As measured, CaSb2O6 (P-31m) has a volume of 13.27 Å³/atom (294 K, diffraction). CaSb2O6 (C2/m) was studied in optPBE-vdW, where its volume equals 14.5 Å^3/atom.
GaScInN₃ (Imm2) was studied in PET-OMat-S+D3(BJ) (machine-learned potential), where its lowest Γ-point phonon frequency excluding acoustic modes (imaginary reported as negative) equals -102.6 1/cm.
Within PET-OMat-S (machine-learned potential), LaWO4 (Cmmm) is found to have a K_0 of 155 GPa.
Experiment gives Zn3N2 (cubic, Ia-3) a density of 6.22 g/cm³ (298 K). Within DFT-r2SCAN, Zn3N2 (R-3c) is found to have a theoretical density of 6.618 g/cm3, a mean distance to the closest neighbouring atom of 2.012 Å, an a-axis length of 5.268 Å, a c of 14.04 Å and an average distance from the Zn site to its 4 nearest neighbors of 2.110 Å.
ZrSe (P6̄m2) (on the lattice of ZrTe) was studied in DFT-HSE06, where its calculated VBM–CBM gap equals 0.00 eV.
Hf₄AuZn (Cmmm) was studied in DFT-HSE06, where its E_form equals -0.32 eV atom⁻¹.
Within DFT-PBEsol, Cr2MoRh9 (P-3m1) is found to have a lowest Γ-point phonon frequency excluding acoustic modes (imaginary reported as negative) of 116.1 1/cm.
Within DFT (LDA), YHf₂B₆ (P6/mmm) is found to have a DOS near E_F (about ±0.2 eV) of 0.152 states/eV per atom.
Nb₂Se₃Te (P6̄m2) was studied in r²SCAN+rVV10, where its a-axis length equals 3.507 Å, its c equals 26.59 Å, its theoretical density equals 6.456 g/cm3 and its mean distance to the closest neighbouring atom equals 2.653 Å.
MgSnCl₆ (R3̄) was studied in DFT-r2SCAN, where its theoretical density equals 3.103 g/cm3, its mean distance to the closest neighbouring atom equals 2.468 Å, its a-axis length equals 6.228 Å, its c equals 17.00 Å and its average distance from the Mg site to its 6 nearest neighbors equals 2.527 Å.
Rb₂LiBi (Cmcm) (+2% biaxial strain in the (001) plane) was studied in PET-OMat-S (machine-learned potential) (remark: without LO-TO splitting), where its top zone-centre optical mode equals 387 1/cm.
Within PET-OMAD-S (machine-learned potential), Heusler TiCu₂Al (+2% biaxial strain in the (110) plane) (remark: without LO-TO splitting) is found to have a top zone-centre optical mode of 290 1/cm.